Relaxed structures from a DFT study of Ce on Be's site in BeO (P63mc)

They can include metastable forms and reference structures, such as a clean host or a free molecule. Learned potentials proposed many of the starting structures, and made any amorphous part.

A periodic cell (Be51CeO52, charge -4), relaxed in HSE06 with forces of up to 0.15 eV/Å left:
104
Lattice="6.7271 6.991 0 -2.6908 9.3213 0 4.0363 2.3303 8.741" pbc="T T T"
Be 1.386 4.036 0.057
Be 5.262 6.112 0.054
Be -1.246 8.426 0.076
Be 3.885 8.519 0.071
Be 0.163 10.803 0.061
Be 5.347 11.043 0.077
O 4.034 3.871 1.617
O 0.003 6.202 1.64
O 2.686 6.248 1.607
O 1.325 8.544 1.64
O 2.707 10.851 1.61
O 4.048 13.224 1.609
O 1.355 3.923 1.697
O 5.395 6.202 1.696
O -1.343 8.507 1.727
O 4.006 8.562 1.728
O 0.033 10.855 1.699
O 5.354 10.905 1.733
Be 2.662 3.085 2.129
Be 4.023 5.47 2.111
O 6.73 8.556 2.069
Be 2.731 12.403 2.078
Be 1.35 5.464 2.197
Be 0.006 7.752 2.217
Be 2.669 7.779 2.201
Be 1.366 10.085 2.198
Be 4.03 10.107 2.22
Be 5.378 12.452 2.205
Be 4.035 14.746 2.216
Be 5.352 7.761 2.298
Be -1.317 10.07 2.301
Be 6.721 10.144 2.299
O 2.619 3.069 3.695
O 4.02 5.499 3.675
O 2.755 12.38 3.652
O 1.352 5.459 3.811
O 0.007 7.758 3.817
O 2.684 7.78 3.812
O 1.36 10.09 3.812
O 4.047 10.087 3.843
O 5.383 12.437 3.816
O 4.03 14.752 3.832
Be 4.036 3.873 3.938
O 8.1 7.738 3.893
O 5.343 7.76 3.902
O 6.708 10.155 3.904
Be 1.347 3.914 4.379
Be 2.689 6.224 4.356
Be 5.374 6.199 4.377
Be 1.338 8.534 4.431
Be 4.013 8.538 4.411
Be 6.734 8.55 4.379
Be 0.014 10.868 4.376
Be 2.691 10.866 4.355
Be 5.366 10.903 4.411
Be 4.031 13.202 4.352
Be 6.727 13.216 4.429
Be 5.395 15.516 4.458
O 4.055 3.879 5.384
O 2.744 6.223 5.931
O 9.397 8.582 5.947
O 2.721 10.849 5.932
O 4.017 13.154 5.93
O 5.389 6.244 5.951
O 1.362 8.409 5.972
O 4.038 8.54 6.027
O 6.731 8.563 6.016
O 5.358 10.874 6.027
O 8.046 10.87 5.95
O 6.601 13.25 5.969
O 5.485 15.603 5.999
Be 2.948 3.243 6.369
Be 4.038 5.154 6.367
Be 2.461 12.57 6.37
Be 2.654 7.737 6.514
Be 5.397 7.74 6.524
Be 8.117 7.75 6.509
Be 3.997 10.1 6.539
Be 6.746 10.133 6.526
Be 5.373 12.472 6.511
Be 6.732 14.749 6.475
Be 6.079 5.052 6.781
Be 1.35 10.856 6.777
Be 8.744 12.053 6.782
O 8.024 7.649 8.201
O 5.466 7.845 8.183
O 2.614 7.869 8.197
O 4.057 9.982 8.203
O 6.617 10.142 8.191
O 5.513 12.44 8.193
O 6.733 14.754 8.204
O 6.666 5.367 8.288
O 3.187 12.127 8.345
O 8.164 12.407 8.283
O 8.052 17.173 8.276
O 4.033 6.007 8.363
O 8.915 9.821 8.352
Ce 4.039 3.875 8.513
Be 4.052 8.489 8.701
Be 6.757 8.594 8.684
Be 5.326 10.884 8.702
Be 6.807 13.199 8.669
Be 5.348 15.463 8.659
Be 8.039 15.603 8.669

A periodic cell (Be51CeO52, charge +2), relaxed in DD-RSH-CAM:
104
Lattice="6.7271 6.991 0 -2.6908 9.3213 0 4.0363 2.3303 8.741" pbc="T T T"
Be 2.734 10.885 0.002
Be 1.332 13.166 0.001
Be 4.009 13.237 0.003
O 1.33 3.868 1.641
O -0.001 6.217 1.642
O 5.372 6.233 1.643
O 1.345 8.545 1.642
O 4.056 8.541 1.634
O -1.351 8.568 1.633
O -0.017 10.862 1.641
O 2.708 10.876 1.649
O 5.402 10.871 1.635
O 4.028 13.22 1.648
O 4.025 3.87 1.653
O 2.692 6.214 1.65
O 6.725 8.545 2.028
Be 2.691 3.101 2.194
Be 4.015 5.422 2.191
Be 1.342 5.457 2.185
Be 0.015 7.761 2.19
Be 2.676 7.764 2.188
Be 1.369 10.085 2.185
Be 4.043 10.102 2.191
Be 2.691 12.428 2.186
Be 5.382 12.453 2.187
Be 4.033 14.762 2.187
Be 5.296 7.725 2.333
Be -1.267 10.046 2.335
Be 6.723 10.194 2.334
O 1.345 5.444 3.816
O 4.035 5.423 3.848
O 0 7.765 3.826
O 2.687 7.776 3.82
O 1.349 10.094 3.815
O 4.046 10.093 3.824
O 2.685 12.431 3.846
O 5.383 12.432 3.82
O 4.041 14.767 3.819
O 2.691 3.105 3.852
O 8.103 7.742 3.905
O 5.347 7.751 3.903
O 6.723 10.139 3.904
Be 4.036 3.878 4.333
Be 2.676 6.231 4.34
Be 2.695 10.854 4.336
Be 4.053 13.215 4.336
Be 1.341 3.913 4.376
Be 5.394 6.204 4.374
Be 1.339 8.544 4.358
Be 4.016 8.547 4.393
Be 6.728 8.548 4.393
Be 0.019 10.856 4.376
Be 5.364 10.894 4.392
Be 6.729 13.208 4.357
Be 5.391 15.51 4.394
O 2.672 6.247 5.976
O 5.41 6.223 5.995
O 4.031 8.543 6.026
O 9.412 8.517 5.996
O 1.333 8.556 6.01
O 6.732 8.552 6.027
O 2.695 10.841 5.974
O 5.366 10.883 6.025
O 8.051 10.896 5.997
O 4.072 13.209 5.974
O 6.743 13.208 6.01
O 5.378 15.511 6.029
O 4.037 3.884 6.167
Be 4.034 5.568 6.433
Be 9.308 10.036 6.439
Be 2.807 12.36 6.421
Be 8.054 7.734 6.539
Be 2.671 7.803 6.536
Be 5.392 7.788 6.538
Be 1.341 10.096 6.523
Be 4.045 10.079 6.541
Be 6.7 10.103 6.538
Be 5.419 12.43 6.535
Be 8.078 12.444 6.524
Be 4.043 14.744 6.529
Be 6.73 14.756 6.549
O 4.035 5.807 8.077
O 9.099 9.915 8.081
O 3.018 12.241 8.069
O 6.687 5.39 8.207
O 8.022 7.689 8.204
O 5.413 7.82 8.199
O 2.646 7.852 8.2
O 4.067 10.043 8.197
O 6.665 10.098 8.197
O 5.479 12.425 8.201
O 8.13 12.419 8.204
O 6.729 14.759 8.21
O 8.058 17.147 8.204
Ce 4.048 3.882 8.731
Be 5.452 6.353 8.734
Be 9.31 8.415 8.736
Be 4.05 8.543 8.736
Be 6.72 8.559 8.738
Be 2.779 10.743 8.732
Be 5.373 10.862 8.735
Be 7.917 10.869 8.733
Be 4.207 13.175 8.735
Be 9.358 13.365 8.733

A periodic cell (Be51CeO52, charge +1, net moment 1 μB), relaxed in DD-RSH-CAM:
104
Lattice="6.7271 6.991 0 -2.6908 9.3213 0 4.0363 2.3303 8.741" pbc="T T T"
Ce 0.009 1.55 0.019
O 1.324 3.865 1.637
O 4.02 3.867 1.648
O -0.005 6.214 1.637
O 2.692 6.214 1.644
O 5.368 6.236 1.639
O 1.34 8.545 1.636
O 4.055 8.536 1.631
O -1.353 8.572 1.628
O -0.021 10.857 1.638
O 2.708 10.875 1.645
O 5.404 10.868 1.632
O 4.024 13.222 1.644
O 6.719 8.541 2.14
Be 2.682 3.096 2.184
Be 1.341 5.447 2.172
Be 4.02 5.422 2.184
Be 0.004 7.764 2.177
Be 2.68 7.767 2.175
Be 1.359 10.089 2.173
Be 4.048 10.095 2.176
Be 2.686 12.429 2.181
Be 5.378 12.443 2.174
Be 4.029 14.77 2.172
Be 5.314 7.736 2.348
Be -1.293 10.06 2.347
Be 6.72 10.164 2.345
O 2.687 3.102 3.844
O 1.344 5.446 3.805
O 4.03 5.42 3.839
O -0.002 7.76 3.818
O 2.679 7.778 3.812
O 1.35 10.093 3.805
O 4.046 10.092 3.817
O 2.684 12.429 3.835
O 5.379 12.434 3.811
O 4.038 14.768 3.81
O 5.323 7.74 3.925
O 8.118 7.727 3.924
O 6.718 10.159 3.924
Be 2.675 6.23 4.333
Be 2.694 10.854 4.33
Be 4.048 13.216 4.329
Be 1.342 3.915 4.375
Be 4.032 3.876 4.368
Be 5.384 6.197 4.375
Be 1.335 8.544 4.351
Be 4.008 8.545 4.393
Be 6.725 8.546 4.367
Be 0.021 10.857 4.376
Be 5.361 10.899 4.391
Be 6.728 13.206 4.351
Be 5.39 15.505 4.395
O 5.413 6.222 5.987
O 2.665 6.25 5.961
O 4.027 8.541 6.024
O 9.413 8.512 5.988
O 1.329 8.554 6.003
O 6.733 8.554 6.017
O 2.692 10.833 5.96
O 5.358 10.885 6.023
O 8.047 10.9 5.988
O 4.075 13.211 5.958
O 6.74 13.208 6.002
O 5.377 15.506 6.027
O 4.036 3.883 6.114
Be 2.809 12.356 6.441
Be 4.031 5.571 6.453
Be 8.053 7.734 6.537
Be 2.667 7.8 6.536
Be 5.395 7.787 6.534
Be 9.305 10.034 6.464
Be 1.338 10.098 6.522
Be 4.038 10.079 6.542
Be 6.7 10.105 6.535
Be 5.414 12.432 6.535
Be 8.079 12.441 6.522
Be 4.037 14.74 6.529
Be 6.728 14.755 6.547
O 4.033 5.876 8.037
O 3.08 12.207 8.028
O 9.038 9.881 8.05
O 6.685 5.384 8.199
O 8.011 7.668 8.2
O 5.42 7.829 8.194
O 2.633 7.864 8.196
O 4.066 10.029 8.195
O 6.646 10.1 8.193
O 5.498 12.427 8.197
O 8.132 12.419 8.192
O 6.727 14.757 8.204
O 8.052 17.146 8.194
Be 5.422 6.347 8.709
Be 9.294 8.437 8.71
Be 4.047 8.539 8.728
Be 6.721 8.558 8.729
Be 2.783 10.769 8.706
Be 7.93 10.846 8.708
Be 5.368 10.863 8.727
Be 4.192 13.152 8.709
Be 6.783 13.21 8.737
Be 9.382 13.359 8.709
Be 5.356 15.484 8.736
Be 8.04 15.578 8.736

A periodic cell (Be51CeO52, net moment 2 μB), relaxed in DD-RSH-CAM with forces of up to 0.12 eV/Å left:
104
Lattice="6.7271 6.991 0 -2.6908 9.3213 0 4.0363 2.3303 8.741" pbc="T T T"
Be 2.746 10.883 0.006
Be 1.315 13.145 0.001
Be 4.003 13.258 0
O 1.335 3.872 1.647
O 0.004 6.207 1.646
O 5.373 6.23 1.648
O -1.34 8.54 1.645
O 1.343 8.544 1.647
O 4.043 8.542 1.638
O 5.395 10.883 1.641
O 4.026 13.22 1.649
O 4.028 3.868 1.656
O 2.699 6.218 1.652
O 0.011 10.863 1.654
O 2.712 10.877 1.655
Be 2.689 3.094 2.189
Be 1.348 5.442 2.179
Be 4.03 5.425 2.19
Be 0.005 7.762 2.185
Be 2.686 7.772 2.182
O 6.697 8.561 2.162
Be 1.359 10.093 2.182
Be 4.052 10.098 2.179
Be 2.69 12.429 2.188
Be 5.382 12.441 2.18
Be 4.035 14.77 2.177
Be 5.329 7.756 2.333
Be -1.33 10.083 2.278
Be 6.713 10.149 2.33
O 2.689 3.101 3.847
O 1.35 5.449 3.815
O 4.033 5.42 3.842
O 0.005 7.758 3.83
O 2.682 7.778 3.823
O 1.357 10.09 3.815
O 4.052 10.091 3.826
O 2.691 12.427 3.836
O 5.384 12.438 3.82
O 4.039 14.768 3.817
O 5.319 7.736 3.927
O 8.121 7.728 3.905
O 6.723 10.171 3.928
Be 2.682 6.228 4.342
Be 6.731 8.546 4.342
Be 2.698 10.855 4.338
Be 4.05 13.217 4.337
Be 1.347 3.914 4.381
Be 4.037 3.873 4.393
Be 5.384 6.198 4.381
Be 1.339 8.545 4.36
Be 4.014 8.543 4.399
Be 0.016 10.853 4.372
Be 5.367 10.9 4.397
Be 6.734 13.207 4.362
Be 5.392 15.515 4.388
O 5.418 6.222 5.99
O 2.666 6.254 5.968
O 4.029 8.542 6.032
O 9.414 8.509 5.985
O 1.332 8.553 6.009
O 6.735 8.554 6.015
O 2.695 10.827 5.962
O 5.36 10.886 6.031
O 8.046 10.905 5.993
O 4.084 13.214 5.96
O 6.746 13.208 6.011
O 5.381 15.507 6.026
O 4.053 3.873 6.08
Be 4.024 5.574 6.488
Be 8.057 7.736 6.54
Be 2.67 7.801 6.549
Be 5.4 7.784 6.542
Be 9.299 10.04 6.492
Be 1.338 10.104 6.531
Be 6.704 10.104 6.541
Be 2.819 12.352 6.468
Be 8.094 12.437 6.546
Be 4.037 14.738 6.537
Be 4.038 10.082 6.556
Be 5.416 12.436 6.551
Be 6.729 14.754 6.553
O 4.057 5.96 8.043
O 8.976 9.814 8.047
O 3.132 12.177 8.015
O 6.688 5.383 8.202
O 8.007 7.646 8.203
O 5.442 7.849 8.201
O 2.625 7.877 8.204
O 4.071 10.018 8.204
O 6.638 10.11 8.197
O 5.505 12.433 8.206
O 8.119 12.435 8.207
O 6.727 14.76 8.21
O 8.052 17.146 8.198
Ce 4.018 3.898 8.696
Be 5.424 6.355 8.717
Be 9.291 8.431 8.718
Be 4.054 8.536 8.733
Be 6.734 8.565 8.733
Be 2.792 10.794 8.72
Be 7.941 10.84 8.704
Be 5.364 10.869 8.734
Be 4.17 13.139 8.724
Be 9.397 13.362 8.71

A periodic cell (Be51CeO52, charge -1, net moment 3 μB), relaxed in DD-RSH-CAM with forces of up to 0.34 eV/Å left:
104
Lattice="6.7271 6.991 0 -2.6908 9.3213 0 4.0363 2.3303 8.741" pbc="T T T"
Be 2.76 10.881 0.007
Be 1.308 13.141 0.004
Be 3.996 13.266 0.005
O -1.341 8.537 1.647
O 1.351 3.897 1.657
O 4.029 3.865 1.658
O 0.003 6.206 1.653
O 2.699 6.227 1.656
O 5.362 6.209 1.66
O 1.333 8.546 1.653
O 4.024 8.547 1.655
O 0.015 10.86 1.657
O 2.711 10.877 1.657
O 5.385 10.894 1.653
O 4.025 13.221 1.655
O 6.711 8.543 2.097
Be 2.684 3.094 2.186
Be 1.351 5.444 2.186
Be 4.028 5.428 2.193
Be -0.002 7.763 2.188
Be 2.684 7.776 2.188
Be 1.355 10.095 2.186
Be 4.053 10.098 2.183
Be 2.692 12.428 2.188
Be 5.382 12.439 2.187
Be 4.03 14.771 2.178
Be 5.358 7.761 2.278
Be -1.343 10.09 2.255
Be 6.726 10.111 2.262
O 2.68 3.097 3.83
O 4.028 5.43 3.829
O 1.35 5.451 3.821
O 0.003 7.758 3.836
O 2.678 7.78 3.829
O 1.357 10.092 3.82
O 4.052 10.091 3.83
O 2.7 12.422 3.822
O 5.388 12.439 3.826
O 4.039 14.767 3.82
O 5.327 7.743 3.906
O 8.114 7.73 3.897
O 6.722 10.158 3.901
Be 6.728 8.548 4.333
Be 2.7 10.859 4.345
Be 4.048 13.215 4.343
Be 1.343 3.904 4.375
Be 4.035 3.874 4.379
Be 2.684 6.226 4.352
Be 5.379 6.205 4.376
Be 1.338 8.549 4.371
Be 4.021 8.54 4.394
Be 0.01 10.859 4.373
Be 5.376 10.893 4.39
Be 6.737 13.206 4.372
Be 5.387 15.52 4.391
O 4.054 3.873 5.973
O 5.421 6.231 5.987
O 2.664 6.256 5.968
O 4.032 8.538 6.032
O 9.41 8.508 5.987
O 1.329 8.559 6.015
O 6.737 8.557 6.015
O 2.697 10.824 5.962
O 5.363 10.884 6.029
O 8.045 10.902 5.989
O 4.087 13.212 5.96
O 6.748 13.208 6.016
O 5.377 15.507 6.029
Be 4.036 5.566 6.523
Be 8.059 7.74 6.55
Be 9.32 10.044 6.535
Be 1.336 10.126 6.548
Be 6.711 10.106 6.55
Be 2.805 12.361 6.491
Be 2.669 7.797 6.558
Be 5.404 7.782 6.551
Be 4.037 10.08 6.56
Be 5.414 12.435 6.557
Be 8.108 12.427 6.553
Be 4.017 14.729 6.553
Be 6.727 14.757 6.558
O 3.211 12.126 8.03
O 4.033 6.048 8.056
O 8.904 9.801 8.078
O 6.688 5.379 8.216
O 8.008 7.635 8.21
O 2.605 7.893 8.209
O 5.461 7.856 8.206
O 4.072 9.989 8.207
O 6.614 10.123 8.204
O 5.528 12.44 8.212
O 8.132 12.431 8.215
O 6.726 14.759 8.214
O 8.046 17.145 8.211
Ce 4.045 3.878 8.519
Be 5.404 6.354 8.736
Be 4.056 8.518 8.734
Be 9.286 8.45 8.737
Be 6.743 8.576 8.733
Be 2.796 10.782 8.724
Be 7.937 10.833 8.732
Be 5.349 10.872 8.733
Be 4.175 13.134 8.733
Be 9.399 13.369 8.732

A periodic cell (Be51CeO52, charge -2, net moment 2 μB), relaxed in DD-RSH-CAM with forces of up to 0.30 eV/Å left:
104
Lattice="6.7271 6.991 0 -2.6908 9.3213 0 4.0363 2.3303 8.741" pbc="T T T"
Be 5.256 6.12 0.007
Be 3.927 8.505 0.014
Be 1.405 4.074 0.053
Be 5.335 11.086 0.065
O 0.001 6.217 1.65
O -1.353 8.551 1.637
O 1.332 8.551 1.645
O -0.005 10.852 1.635
O 2.701 10.871 1.64
O 4.021 13.236 1.642
O 1.362 3.921 1.688
O 4.023 3.86 1.657
O 2.704 6.234 1.669
O 5.355 6.205 1.674
O 4.025 8.543 1.669
O 5.371 10.92 1.694
O 6.707 8.582 2.003
Be 2.678 3.089 2.186
Be 4.023 5.418 2.22
Be 1.35 5.467 2.213
Be -0.008 7.777 2.185
Be 2.684 7.781 2.196
Be 1.347 10.098 2.173
Be 4.043 10.1 2.183
Be 2.698 12.418 2.166
Be 5.378 12.46 2.201
Be 4.02 14.778 2.182
Be 5.368 7.771 2.259
Be -1.359 10.104 2.25
Be 6.722 10.134 2.275
O 2.659 3.077 3.801
O 1.346 5.466 3.833
O -0.012 7.784 3.815
O 2.677 7.792 3.823
O 1.345 10.096 3.806
O 4.055 10.081 3.819
O 2.735 12.39 3.768
O 5.382 12.439 3.815
O 4.022 14.765 3.822
O 4.019 5.402 3.862
O 5.336 7.742 3.893
O 8.081 7.738 3.875
O 6.713 10.149 3.889
Be 2.703 10.835 4.339
Be 4.046 13.208 4.332
Be 4.055 3.78 4.369
Be 1.336 3.915 4.369
Be 2.674 6.239 4.386
Be 5.35 6.194 4.404
Be 4.025 8.54 4.394
Be 1.322 8.554 4.365
Be 6.719 8.55 4.359
Be -0.009 10.858 4.384
Be 5.375 10.896 4.386
Be 6.72 13.225 4.413
Be 5.365 15.524 4.396
O 4.146 3.425 5.849
O 4.055 13.195 5.94
O 5.381 6.254 6.019
O 2.661 6.389 5.969
O 4.053 8.537 6.034
O 1.295 8.571 6
O 6.728 8.566 6.013
O 2.75 10.716 5.954
O 5.371 10.884 6.019
O 8.038 10.864 5.951
O 6.617 13.288 5.964
O 5.319 15.523 6.026
O 6.675 17.769 5.985
Be 2.827 12.27 6.403
Be 2.637 3.098 6.485
Be 1.315 10.11 6.513
Be 6.728 10.132 6.541
Be 5.43 12.462 6.521
Be 3.965 14.717 6.546
Be 6.688 14.734 6.528
Be 8.043 7.733 6.554
Be 2.63 7.849 6.554
Be 5.412 7.797 6.563
Be 4.068 10.056 6.558
Be 3.949 5.744 6.701
Be 8.722 12.118 6.757
O 3.163 12.128 8.006
O 8.925 9.787 8.104
O 6.673 5.381 8.218
O 4.042 6.162 8.24
O 8.008 7.631 8.222
O 2.577 7.932 8.21
O 5.495 7.893 8.215
O 4.079 10.001 8.215
O 6.637 10.143 8.207
O 5.508 12.439 8.201
O 6.713 14.762 8.208
O 8.038 17.161 8.192
O 8.152 12.431 8.284
Ce 4.035 3.958 8.382
Be 4.057 8.519 8.73
Be 6.771 8.6 8.738
Be 2.778 10.783 8.71
Be 5.36 10.879 8.723
Be 4.161 13.132 8.706
Be 6.796 13.203 8.708
Be 5.343 15.466 8.739
Be 8.009 15.617 8.731

A periodic cell (Be51CeO52, charge -3, net moment 1 μB), relaxed in DD-RSH-CAM with forces of up to 0.32 eV/Å left:
104
Lattice="6.7271 6.991 0 -2.6908 9.3213 0 4.0363 2.3303 8.741" pbc="T T T"
Be -1.218 8.399 0.066
Be 0.213 10.809 0.068
O 1.339 3.89 1.645
O 4.034 3.872 1.647
O 0.01 6.187 1.645
O 2.694 6.221 1.629
O 1.342 8.544 1.648
O 4.038 8.549 1.637
O 5.393 10.883 1.645
O 5.37 6.223 1.651
O -1.323 8.503 1.702
O 0.051 10.852 1.696
O 2.728 10.882 1.661
O 4.025 13.212 1.667
O 6.773 8.523 1.995
Be 2.685 3.091 2.167
Be 1.353 5.434 2.181
Be 4.032 5.441 2.164
Be 0.018 7.743 2.209
Be 2.695 7.77 2.177
Be 5.396 7.766 2.243
Be 1.382 10.088 2.214
Be 4.062 10.097 2.178
Be 6.74 10.091 2.248
Be 2.685 12.437 2.209
Be 5.383 12.428 2.186
Be 4.037 14.755 2.199
Be -1.309 10.067 2.282
O 2.641 3.081 3.765
O 1.354 5.442 3.808
O 4.035 5.476 3.761
O 0.019 7.739 3.814
O 2.704 7.781 3.795
O 1.375 10.09 3.826
O 4.062 10.09 3.81
O 5.392 12.418 3.813
O 4.043 14.749 3.827
O 8.113 7.729 3.878
O 5.361 7.76 3.863
O 6.716 10.13 3.869
O 2.668 12.437 3.853
Be 1.333 3.896 4.385
Be 3.929 3.935 4.354
Be 2.688 6.237 4.365
Be 5.396 6.206 4.35
Be 1.353 8.54 4.418
Be 4.034 8.534 4.38
Be 6.744 8.535 4.354
Be 0.02 10.853 4.363
Be 2.709 10.864 4.385
Be 5.38 10.876 4.391
Be 4.047 13.198 4.384
Be 6.74 13.206 4.372
Be 5.408 15.513 4.436
O 3.522 4.172 5.787
O 5.389 6.24 5.932
O 9.387 8.564 5.938
O 2.627 6.331 5.964
O 1.353 8.465 5.963
O 4.066 8.508 6.009
O 6.737 8.536 6.003
O 2.816 10.783 5.962
O 5.37 10.847 6.025
O 7.91 10.905 5.983
O 4.181 13.126 5.962
O 6.751 13.199 5.994
O 5.504 15.575 5.978
Be 2.587 3.086 6.446
Be 4.024 5.527 6.444
Be 5.418 7.737 6.525
Be 8.106 7.708 6.506
Be 2.635 7.824 6.525
Be 6.686 10.084 6.547
Be 5.463 12.428 6.546
Be 8.091 12.448 6.494
Be 6.757 14.808 6.496
Be 4.059 10.025 6.551
Be 6.107 4.99 6.741
Be 1.399 10.864 6.739
Be 2.936 12.281 6.704
O 3.998 6.019 8.055
O 8.896 9.85 8.055
O 8.024 7.654 8.201
O 5.465 7.812 8.194
O 2.601 7.894 8.218
O 4.083 9.936 8.21
O 6.604 10.108 8.211
O 5.584 12.445 8.212
O 8.143 12.432 8.19
O 6.738 14.768 8.208
O 6.687 5.358 8.277
O 3.329 12.062 8.272
O 8.056 17.179 8.28
Ce 4.111 3.842 8.377
Be 5.392 6.314 8.727
Be 4.058 8.477 8.716
Be 9.294 8.484 8.729
Be 6.741 8.559 8.708
Be 7.929 10.848 8.711
Be 5.335 10.871 8.724
Be 6.826 13.232 8.729
Be 9.389 13.366 8.714
Be 5.35 15.475 8.694
Be 8.027 15.617 8.712

A periodic cell (Be51CeO52, charge -4), relaxed in DD-RSH-CAM with forces of up to 0.18 eV/Å left:
104
Lattice="6.7271 6.991 0 -2.6908 9.3213 0 4.0363 2.3303 8.741" pbc="T T T"
Be 1.381 4.042 0.072
Be 5.258 6.108 0.068
Be -1.238 8.426 0.089
Be 3.881 8.511 0.084
Be 0.166 10.801 0.076
Be 5.347 11.046 0.091
O 4.034 3.871 1.622
O 0.002 6.202 1.642
O 2.684 6.248 1.609
O 1.327 8.543 1.642
O 2.708 10.852 1.611
O 4.047 13.222 1.61
O 1.363 3.927 1.708
O 5.394 6.193 1.707
O -1.341 8.5 1.736
O 3.999 8.566 1.739
O 0.042 10.859 1.709
O 5.347 10.909 1.744
Be 2.663 3.085 2.135
Be 4.022 5.472 2.116
O 6.73 8.558 2.064
Be 2.733 12.401 2.08
Be 1.347 5.463 2.201
Be 0.006 7.753 2.22
Be 2.67 7.779 2.205
Be 1.368 10.085 2.201
Be 4.027 10.107 2.225
Be 5.376 12.451 2.208
Be 4.037 14.744 2.218
Be 5.358 7.762 2.296
Be -1.321 10.074 2.297
Be 6.719 10.14 2.297
O 2.622 3.072 3.696
O 4.018 5.5 3.674
O 2.753 12.381 3.651
O 1.345 5.461 3.812
O 0.01 7.758 3.814
O 2.687 7.775 3.814
O 1.362 10.085 3.813
O 4.046 10.087 3.847
O 5.38 12.437 3.816
O 4.033 14.752 3.832
Be 4.036 3.875 3.926
O 8.098 7.744 3.887
O 5.346 7.761 3.899
O 6.706 10.151 3.9
Be 4.034 13.206 4.348
Be 1.341 3.915 4.372
Be 2.684 6.221 4.351
Be 5.381 6.202 4.372
Be 1.342 8.524 4.429
Be 4.016 8.537 4.409
Be 6.734 8.549 4.382
Be 0.015 10.865 4.368
Be 2.691 10.86 4.351
Be 5.367 10.901 4.408
Be 6.718 13.221 4.428
Be 5.403 15.524 4.452
O 4.057 3.88 5.363
O 2.75 6.213 5.926
O 5.384 6.244 5.945
O 9.403 8.591 5.938
O 2.724 10.853 5.928
O 8.047 10.868 5.943
O 4.006 13.154 5.925
O 1.369 8.38 5.963
O 4.039 8.537 6.024
O 6.733 8.563 6.016
O 5.356 10.876 6.023
O 6.575 13.26 5.961
O 5.507 15.621 5.985
Be 2.946 3.24 6.318
Be 4.036 5.158 6.319
Be 2.465 12.568 6.321
Be 2.656 7.727 6.512
Be 5.399 7.741 6.522
Be 8.126 7.755 6.504
Be 3.997 10.097 6.535
Be 6.744 10.135 6.524
Be 5.364 12.476 6.508
Be 6.731 14.751 6.465
Be 6.067 5.05 6.783
Be 1.353 10.868 6.779
Be 8.749 12.044 6.783
O 8.024 7.651 8.201
O 5.463 7.843 8.185
O 2.614 7.867 8.2
O 4.057 9.984 8.203
O 6.618 10.14 8.191
O 5.51 12.441 8.195
O 6.733 14.753 8.206
O 6.662 5.367 8.289
O 8.168 12.402 8.285
O 8.053 17.18 8.278
O 4.031 6.007 8.418
O 8.916 9.82 8.408
O 3.185 12.131 8.404
Ce 4.041 3.881 8.474
Be 4.05 8.494 8.7
Be 6.752 8.591 8.685
Be 5.329 10.883 8.7
Be 6.806 13.196 8.668
Be 5.348 15.467 8.659
Be 8.04 15.604 8.667

A periodic cell (Be51CeO52, charge -3, atomic moments summing to 0.9 μB), relaxed in r2SCAN with forces of up to 0.43 eV/Å left:
104
Lattice="6.7271 6.991 0 -2.6908 9.3213 0 4.0363 2.3303 8.741" pbc="T T T"
Be -1.226 8.398 0.062
Be 0.206 10.813 0.064
O 1.342 3.893 1.646
O 4.037 3.871 1.641
O 0.011 6.189 1.648
O 2.695 6.224 1.629
O 5.371 6.221 1.649
O 1.34 8.544 1.647
O 4.037 8.55 1.64
O 5.393 10.883 1.646
O -1.326 8.502 1.698
O 0.049 10.853 1.692
O 2.727 10.883 1.657
O 4.024 13.211 1.661
O 6.775 8.523 1.982
Be 2.686 3.092 2.165
Be 1.357 5.436 2.183
Be 4.031 5.44 2.161
Be 0.017 7.744 2.212
Be 2.692 7.772 2.18
Be 5.394 7.767 2.233
Be 1.382 10.086 2.209
Be 4.062 10.098 2.181
Be 6.741 10.093 2.241
Be 2.687 12.437 2.206
Be 5.383 12.43 2.186
Be 4.036 14.755 2.196
Be -1.306 10.063 2.273
O 2.642 3.075 3.762
O 1.358 5.442 3.81
O 4.039 5.476 3.757
O 0.017 7.742 3.82
O 2.701 7.784 3.8
O 1.373 10.091 3.822
O 4.064 10.09 3.812
O 2.667 12.437 3.85
O 5.395 12.418 3.813
O 4.041 14.748 3.823
O 8.108 7.722 3.876
O 5.362 7.764 3.857
O 6.719 10.129 3.866
Be 3.942 3.927 4.345
Be 5.397 6.21 4.347
Be 1.34 3.894 4.387
Be 2.694 6.236 4.369
Be 1.35 8.548 4.426
Be 4.034 8.535 4.385
Be 6.745 8.536 4.355
Be 0.016 10.847 4.36
Be 2.707 10.863 4.382
Be 5.382 10.877 4.394
Be 4.046 13.199 4.381
Be 6.742 13.206 4.377
Be 5.398 15.506 4.443
O 3.551 4.156 5.785
O 5.401 6.246 5.928
O 9.382 8.545 5.936
O 2.634 6.33 5.968
O 1.347 8.488 5.977
O 4.063 8.512 6.015
O 6.739 8.539 6.006
O 2.807 10.786 5.956
O 5.369 10.85 6.027
O 7.923 10.905 5.986
O 4.173 13.127 5.956
O 6.754 13.201 5.999
O 5.475 15.554 5.992
Be 2.608 3.073 6.448
Be 4.042 5.515 6.447
Be 5.419 7.739 6.527
Be 8.097 7.699 6.512
Be 2.634 7.83 6.533
Be 6.692 10.086 6.549
Be 5.457 12.43 6.547
Be 8.101 12.447 6.5
Be 6.75 14.807 6.506
Be 4.053 10.034 6.554
Be 6.112 4.996 6.735
Be 1.394 10.855 6.733
Be 2.893 12.304 6.702
O 4.006 6.014 8.056
O 8.896 9.85 8.054
O 8.026 7.653 8.203
O 5.469 7.812 8.193
O 2.604 7.891 8.219
O 4.083 9.935 8.209
O 6.605 10.111 8.21
O 5.583 12.446 8.209
O 8.147 12.429 8.19
O 6.739 14.767 8.21
O 6.686 5.358 8.271
O 3.312 12.07 8.267
O 8.056 17.177 8.274
Ce 4.091 3.853 8.395
Be 5.402 6.31 8.733
Be 4.06 8.472 8.719
Be 9.302 8.485 8.732
Be 6.746 8.563 8.709
Be 5.33 10.876 8.722
Be 7.933 10.858 8.718
Be 6.828 13.231 8.729
Be 9.391 13.356 8.721
Be 5.349 15.472 8.69
Be 8.028 15.617 8.709
